Computed values

Calculations on K₂LaYO₄ in No. 10 with CAM-B3LYP yield a cell volume per atom of 17.4 A^3/atom.
Calculations on CdP₂ in No. 194 with optB88-vdW yield a cell volume per atom of 22.5 A^3/atom. Experiment gives CdP2 (Pna21) a volume of 23.07 Å³/atom (diffraction).
Calculations on orthorhombic Ga2Se3 in Imm2 with GGA-PBEsol yield a cell volume per atom of 24.4 A^3/atom. When Ga2Se3 (Cc) is measured, the volume is 24.56 Å³/atom (diffraction).
Calculations on WCo in No. 51 with HSE yield a cell volume per atom of 12.7 A^3/atom.